{"formula": "Ti4NbCo", "sg": "P4/mmm, no. 123", "xc": "HSE06", "mean atomic volume [Å^3/atom]": 16}
{"formula": "sodium diselenide", "sg": "P63/mmc, no. 194", "xc": "LDA", "mean atomic volume [Å^3/atom]": 23}
{"formula": "SnCdTe2", "sg": "P3m1", "case": "+3% biaxial strain in the (0001) plane", "xc": "rVV10", "mean atomic volume [Å^3/atom]": 39}
{"formula": "LuTaAs2", "sg": "P63/mmc", "xc": "HISS", "mean atomic volume [Å^3/atom]": 20}
{"formula": "Ti2WRu", "sg": "Fm-3m, no. 225", "xc": "r2SCAN", "mean atomic volume [Å^3/atom]": 15}
{"formula": "YAuSO", "sg": "Cm", "xc": "r2SCAN", "mean atomic volume [Å^3/atom]": 21}
{"formula": "Cu2ZrS3", "sg": "C2/m", "xc": "r²SCAN+D3(BJ)", "mean atomic volume [Å^3/atom]": 18}
{"formula": "CaYCuAl", "sg": "F-43m, no. 216", "xc": "r²SCAN+rVV10", "mean atomic volume [Å^3/atom]": 23}
{"formula": "Cu2Sb-type manganese aluminum germanide", "lab value": "volume 15.15 Å³/atom (diffraction)", "xc": "MACE-MPA-0 (machine-learned potential)", "mean atomic volume [Å^3/atom]": 15}
{"formula": "Ge6SSe4Te", "sg": "P3m1, no. 156", "xc": "LDA", "mean atomic volume [Å^3/atom]": 22}
{"formula": "Mg2SnGe2O8", "sg": "C2/m", "xc": "OFR2", "mean atomic volume [Å^3/atom]": 11}
{"formula": "PdAg4Sn", "sg": "C2/m, no. 12", "xc": "HSEsol", "mean atomic volume [Å^3/atom]": 17}
{"formula": "Hf2InC MAX phase", "sg": "P63/mmc", "xc": "PBEsol", "mean atomic volume [Å^3/atom]": 17}
{"formula": "Al3AsSb2", "sg": "P63mc, no. 186", "xc": "HISS", "mean atomic volume [Å^3/atom]": 27}
{"formula": "TaV3Pt4", "sg": "I4/mmm, no. 139", "xc": "r2SCAN", "mean atomic volume [Å^3/atom]": 15}
{"formula": "PbCd2Te3", "sg": "Imm2, no. 44", "xc": "MACE-MPA-0 (machine-learned potential)", "mean atomic volume [Å^3/atom]": 41}